Computed values

WMoCSi (Pmm2, orthorhombic), (100) biaxial strain, ε = +1%
functional: DFT-LDA
calculated bandgap: 0.00 eV

NiFe (C2/m, monoclinic), (001) biaxial strain, ε = -1.5%
functional: DFT (PBEsol)
longest Fe bond length in the first coordination shell: 2.525 Å
lattice strain Δd/d_0 of the (001) planes: 1.435 %

LiSbO2 (P4mm, tetragonal), under uniaxial strain of +1.6% in the [110] direction, other dimensions fixed
functional: rev-vdW-DF2
strain energy: 2.170 meV per atom
uniaxial stress (tension positive): 3.252 GPa

Pb2SbNbO6 (Amm2), -1% biaxial strain in the (010) plane
functional: DFT (PBE)
unit-cell edge length a: 7.919 Å
lattice parameter b: 6.263 Å
lattice constant c: 7.674 Å
density: 6.326 g/cm³
average nearest-neighbor distance: 2.006 Å
minimum first-shell distance around O: 1.830 Å

Y3InAlN5 (Cm, monoclinic)
functional: DFT (PBEsol)
remark: doubtful: it includes the strain energy of another functional's geometry
formation energy per atom: -1.25 eV/atom

Sr2TiCrO6 (P4/mmm, tetragonal), (001) biaxial strain, ε = -0.75%
functional: DFT (PBE)
net magnetization: 0.20 μB/atom

Sn3N4 (I-43d)
functional: DFT (PBEsol)
remark: doubtful
direction-averaged hole mass m_h (harmonic mean): 0.975 m_e

MnGa2S4, two-dimensional crystal, isotropic in-plane strain of +0.75%
functional: PBE+rVV10L
net magnetization: 0.63 μB/atom

Cu8SbAs3 (Amm2, orthorhombic), (010) biaxial strain, ε = -1%
functional: PET-OMAD-S (machine-learned potential)
strain energy: 1.512 meV per atom
direction-averaged in-plane stress σ_ip (positive for tension): -1.765 GPa

Ga2AlN3 (Cc, monoclinic)
functional: HSE06@PBE
calculated bandgap: 3.83 eV
experiment: Ga2AlN3 (alloy, P63mc): band gap 4.09 eV (film, photoluminescence peak)

LiCuS (P-42m, tetragonal)
functional: PET-OMat-S (machine-learned potential)
Voigt–Reuss–Hill shear modulus: 31.53 GPa
isotropic Young's modulus in the Voigt–Reuss–Hill (VRH) scheme: 82.25 GPa
highest phonon frequency at q = 0 for the cell used in the calculation: 441.6 cm⁻¹
energy relative to the ordered F-43m structure: 17.51 meV per atom

ZrTe (Fm-3m, cubic)
functional: DFT (PBEsol)
remark: doubtful
Fermi-surface average of v_F: 6.078 10⁵ m/s

BaSi2 (P6/mmm, hexagonal), under an applied pressure of 2 GPa
functional: DFT (PBEsol)
volume per atom: 23.4 Å³/atom
experiment: BaSi2 (P6/mmm) at ambient pressure: volume 26.87 Å³/atom (diffraction)

Ca2CdZnO4 (P4/mmm, tetragonal)
functional: DFT (PBE)
formation energy per atom: -2.01 eV/atom

MoSi2-type CuZr2
functional: PET-OMAD-S (machine-learned potential)
lowest Γ-point phonon frequency excluding acoustic modes (imaginary reported as negative): 123.6 cm⁻¹

Li6CdZn (R-3m, rhombohedral), (0001) biaxial strain, ε = -2.4%
functional: DFT (PBEsol)
average DOS within approximately ±0.2 eV of the Fermi level: 0.427 states/eV per atom
strain energy: 3.973 meV per atom
direction-averaged in-plane stress σ_ip (positive for tension): -1.463 GPa

Mn2FeCo3Ni6 (Pmm2), +1.6% biaxial strain in the (001) plane, other dimensions held
functional: DFT (PBE)
average DOS within approximately ±0.4 eV of the Fermi level: 1.083 states/eV per atom
near-E_F spin polarization: -26.02 %
maximum local spin moment: 3.183 μ_B
strain energy: 6.268 meV per atom
direction-averaged in-plane stress σ_ip (positive for tension): 5.572 GPa

Ba2SiN2Cl2 (C2/m, monoclinic)
functional: SevenNet-0 (machine-learned potential)
volume per atom: 26.6 Å³/atom

PdCo2NiO4 (P2/m, monoclinic), (100) biaxial strain, ε = -2.25%
functional: CHGNet 0.3.0 (machine-learned potential)
strain energy: 5.238 meV per atom
direction-averaged in-plane stress σ_ip (positive for tension): -3.780 GPa

Ni4AgAuSn2 (P4/mmm, tetragonal), (001) biaxial strain, ε = -0.75%
functional: DFT (PBE)
lattice strain Δd/d_0 of the (001) planes: 1.383 %

LiCo6P4 (P-6m2, hexagonal)
functional: revTPSS
average DOS within approximately ±0.4 eV of the Fermi level: 0.542 states/eV per atom

Fe2Ni3 (I4/mmm)
functional: PET-OMat-S (machine-learned potential)
volume per atom: 11.4 Å³/atom

CoRu3Ge2Si2 (Pm)
functional: WC
average DOS within approximately ±0.2 eV of the Fermi level: 0.668 states/eV per atom
near-E_F spin polarization: -7.54 %
maximum local spin moment: 0.539 μ_B

In2Ga2SSe3, two-dimensional crystal
functional: HSE06@PBE
calculated minimum direct band gap: 2.676 eV